We ran DFT (PBEsol) on trigonal Al3PAs2 (space group P3m1) (-0.5% biaxial strain parallel to (0001)) and found that its energy difference ΔE with respect to the unstrained lattice is 0.617 meV/atom and its mean in-plane normal stress in the tension-positive convention is -0.849 GPa.

When orthorhombic AlBN2 (space group Pmmn) (pressure: 6 GPa) is calculated with rev-vdW-DF2, the calculated electronic band gap is 3.17 eV.

We ran DFT (PBE) on rhombohedral PZT 60/40 (Pb5Zr3Ti2O15) (space group R3m) (-2.4% biaxial strain parallel to (0001)) and found that its strain perpendicular to the (0001) plane is 1.741 %.

When hcp tantalum (space group P63/mmc) is calculated with DFT (PBE), the average volume per atom is 18.7 Å³ per atom. Measurements on Ta (P-421m) find a volume of 18.44 Å³/atom (295 K, diffraction).